First-principles data

* MgBe2Zn2Se5 in R3m: DFT-PBEsol (remark: doubtful) lattice thermal conductivity along the c axis at 300 K 6.016 W/(m K)
* monoclinic Sr₂Pd₂Mn₂Si₃Ge in #5: DFT-PBEsol energy of formation -0.55 eV/atom
* orthorhombic Lu₃GeSe₂ in #71: LDA (VWN) density of states within about 0.2 eV of the Fermi level 0.262 states/eV per atom
* tetragonal LaTi₂InC in #123, in the unit cell of LaTi₂AlC: DFT (r2SCAN) (remark: doubtful: the cells may be in different spin or electronic states, so their differences needn't come from the stated change; without LO-TO splitting) top optical phonon 526 cm-1
* Ca2SiSe2S2 in Cc: PET-OMat-S (machine-learned potential) transverse speed of sound in a polycrystal 2.338 km/s, elastic Debye temperature 264.9 K
* hexagonal zinc metatitanate: PET-OMat-S+D3(BJ) (machine-learned potential) volume 10.5 Å³/atom
* trigonal Nb₃VZn₂C₂ in #156: DFT (r2SCAN) (remark: doubtful) resistivity from phonons at 300 K (in the basal plane) 76.23 μΩ cm, resistivity from phonons at 300 K (along c) 90.78 μΩ cm, electron-phonon coupling constant λ 0.347, electrons' mean free path at 300 K 5.246 nm
* Cs3Rb2CuSb2 in R-3m: r²SCAN+D3(BJ)-ATM lowest optical phonon at the zone centre (negative if imaginary) 34.29 cm⁻¹, mean electronic relative permittivity 6.084, long-wavelength refractive index (mean over directions) 2.467
* tetragonal Hf₃Se₂ in #139, +1.5% strain along [110], no Poisson relaxation: rVV10 (remark: without LO-TO splitting) top optical phonon 186 cm-1
* MgYZn2Ga in I-4m2: DFT-PBEsol volume 18.8 Å³/atom
* orthorhombic Sc₃SeP₂ in #71: DFT-PBEsol density of states within about 0.2 eV of the Fermi level 0.286 states/eV per atom, shear modulus (Hill average) 68.16 GPa, Young's modulus (Hill average) 166.7 GPa, Poisson's ratio (Hill average) 0.223, longitudinal speed of sound in a polycrystal 6.821 km/s, transverse speed of sound in a polycrystal 4.074 km/s
* FrPtF6 in R-3m: vdW-DF-cx calculated band gap 0.00 eV
* Cs2SnCl2I2 in I4/mmm, +0.8% biaxial strain in the (100) plane: hybrid DFT (HSE06) lowest optical phonon at the zone centre (negative if imaginary) -89.25 cm⁻¹
* trigonal lithium gallium diselenide in #156: DFT (r2SCAN) volume 23.3 Å³/atom; vs lab value: LiGaSe2 (Pna21): volume 22.98 Å³/atom (diffraction)
* tetragonal Sc₂RuIr in #123: DFT (r2SCAN) density 9.666 g/cm³, mean distance to the nearest neighbour 2.770 Å, lattice constant a 3.203 Å, lattice constant c 6.418 Å, mean distance from the Ir site to its 8 nearest neighbours 2.786 Å
* monoclinic La₂Rh₂Ag in #10, (001)-plane biaxial strain: -1.2%: DFT (r2SCAN) volume 23.3 Å³/atom
* monoclinic Sr₂Al₃GaS₄Se₄ in #6: DFT-PBEsol (remark: doubtful) mean electron mass 0.62 m_e
* monoclinic VCrNbC₃ in #5: hybrid DFT (HSE06) density of states within about 0.4 eV of the Fermi level 0.203 states/eV per atom, spin polarisation near the Fermi level -21.78 %, largest spin moment on one atom 2.540 μB
* orthorhombic In₄GaPAs₄ in #44: AM05 volume 26.6 Å³/atom
* corundum-type diiridium trioxide: r²SCAN+D3(BJ)-ATM hole mass (harmonic mean over directions) 4.732 m_e
* trigonal Cd₃ZnS₂Te₂ in #156, under an applied pressure of 6 GPa: hybrid DFT (HSE06) lattice constant a 4.176 Å, lattice constant c 13.78 Å, density 5.763 g/cm³, mean distance to the nearest neighbour 2.475 Å, shortest distance from Te to its first shell of neighbours 2.575 Å, longest distance from Te to its first shell of neighbours 2.748 Å
* Sn2Si3 in Imm2: HISS (remark: doubtful) calculated smallest direct gap 0.381 eV
* half-Heusler HfIrBi: MS2 volume 21.5 Å³/atom
* IrAlO4 in I41md: hybrid DFT (HSE06) volume 9.6 Å³/atom
* trigonal Os₃As₂ in #164: DFT (r2SCAN) lattice constant a 4.014 Å, lattice constant c 5.553 Å, density 15.44 g/cm³, mean distance to the nearest neighbour 2.446 Å, shortest distance from As to its first shell of neighbours 2.401 Å, longest distance from As to its first shell of neighbours 2.626 Å
* tetragonal cadmium(II) selenide in #136: Stillinger-Weber (force field) volume 30.1 Å³/atom; vs lab value: CdSe (P63mc): volume 28.05 Å³/atom (diffraction)
* tetragonal InB₄N₅ in #119: SG4 volume 7.3 Å³/atom
* B3 beryllium monosulfide: sX-LDA calculated band gap 3.57 eV; vs lab value: band gap 5.5 eV
* orthorhombic silicon(IV) sulfide: HSE06+D3 lowest optical phonon at the zone centre (negative if imaginary) 64.03 cm⁻¹
* orthorhombic HfCo₅ in #65: TASK density of states within about 0.2 eV of the Fermi level 0.662 states/eV per atom, spin polarisation near the Fermi level -66.89 %, largest spin moment on one atom 1.755 μB
* orthorhombic Ta₂NbTiS₈ in #25: HSE03 net moment 0.11 μB/atom
* cubic PbNbO₃ in #221: AM05 volume 13.2 Å³/atom